Simulation summary

We ran revTPSS on orthorhombic chromium(III) oxychloride (Pmmn, orthorhombic) (remark: it relaxed far from the starting structure) and found that its formation energy is -1.65 eV per atom. Measurements on it find a formation enthalpy of -566.47 kJ/mol (298 K).
When CaF2-type cobalt disilicide is calculated with DFT (PBEsol), the formation energy is -0.58 eV per atom. As measured, it has a formation enthalpy of -23.6 kcal/mol (CaF2 type, 298 K).
We ran HSE06+D3 on cubic spinel zinc gallate and found that its formation energy is -1.95 eV per atom.
When monoclinic dithallium tritelluride (Cc, monoclinic) is calculated with r2SCAN+D4, the formation energy is -0.20 eV per atom. Measurements on Tl2Te3 (C2/c) find a formation enthalpy of -90.2 kJ/mol (at 298 K, by electromotive force measurements).
When tetragonal lanthanum copper oxyselenide (P4/nmm, tetragonal) is calculated with B3LYP, the formation energy is -2.26 eV per atom.
When monoclinic TlCr5Se8 (C2/m, monoclinic) is calculated with rev-vdW-DF2, the formation energy is -0.52 eV per atom.
We ran SCAN on MnSiO3 (P21/c) and found that its formation energy is -2.59 eV per atom. As measured, MnSiO3 (rhodonite, P-1) has a formation enthalpy of -1321.6 kJ/mol (298.15 K).
We ran DFT (PBE) on vacancy-ordered double perovskite rubidium hexabromostannate and found that its formation energy is -1.22 eV per atom.
We ran r2SCAN+D3 on monoclinic indium(III) chloride (C2/m, monoclinic) and found that its formation energy is -1.45 eV per atom. In experiments on it, the formation enthalpy is -540 kJ/mol.
We ran BLYP on monoclinic Na2In2SiS6 (Cc, monoclinic) and found that its formation energy is -0.91 eV per atom.
When ferberite (FeWO4) (P2/c) is calculated with PET-OMATPES (a learned potential that was trained on r2SCAN), at its own relaxed structure and not DFT's, the formation energy is -2.01 eV per atom. As measured, it has a formation enthalpy of -1190 kJ/mol (298 K).
We ran RPBE on monoclinic KSi2P3 (C2/c, monoclinic) and found that its formation energy is -0.36 eV per atom.
We ran rev-vdW-DF2 on FeB-type titanium monosilicide (Pnma, orthorhombic) and found that its formation energy is -0.77 eV per atom. In the lab, it shows a formation enthalpy of -39.2 kcal/mol (orthorhombic).
When cerussite (PbCO3) (Pnma) is calculated with DFT (PBEsol), the formation energy is -1.44 eV per atom. Experimentally, PbCO3 (Pnma) has a formation enthalpy of -699.1 kJ/mol (orthorhombic, 298 K).
When LiCrGe2O6 pyroxene is calculated with DFT-LDA, the formation energy is -2.07 eV per atom.
We ran HSE06 hybrid DFT on C15 LaRu2 (Fd-3m, cubic) and found that its formation energy is -0.13 eV per atom.
We ran MS2 on Na3As-type sodium antimonide and found that its formation energy is -0.45 eV per atom. Experiment gives it a formation enthalpy of -197.6 kJ/mol.
We ran RPA on orthorhombic rhodium germanide (Pnma, orthorhombic) (geometry: r2SCAN) and found that its formation energy is -0.53 eV per atom. Measurements on it find a formation enthalpy of -110 kJ/mol, or -0.59 eV per atom (by direct synthesis calorimetry).
We ran B3LYP on Sc2Co (I4/mcm) and found that its formation energy is -0.19 eV per atom. In the lab, Sc2Co (I4/mcm) shows a formation enthalpy of -80.2 kJ/mol (give or take 0.02, by direct synthesis calorimetry).
When pyrite-type zinc disulfide is calculated with revPBE+D3, the formation energy is -0.49 eV per atom.
When monoclinic Tl2Hg3Se4 (C2/c, monoclinic) is calculated with LAK, the formation energy is -0.27 eV per atom.
We ran optB88-vdW on CdI2-type vanadium dichloride (P-3m1, trigonal) and found that its formation energy is -1.45 eV per atom. Measurements on VCl2 (P-3m1) find a formation enthalpy of -452 kJ/mol (298 K).
We ran DFT (PBE) on hexagonal Ti5Ge3 (P63/mcm, hexagonal) and found that its formation energy is -0.70 eV per atom. Experimentally, it has a formation enthalpy of -558 kJ/mol (give or take 0.052, by the third law with an estimated entropy, at 298 K, by Knudsen effusion mass spectrometry).
We ran r2SCAN+D4 on tetragonal perovskite BTO and found that its formation energy is -3.46 eV per atom. As measured, it has a formation enthalpy of -1660 kJ/mol (298 K, Barin's thermochemical tables).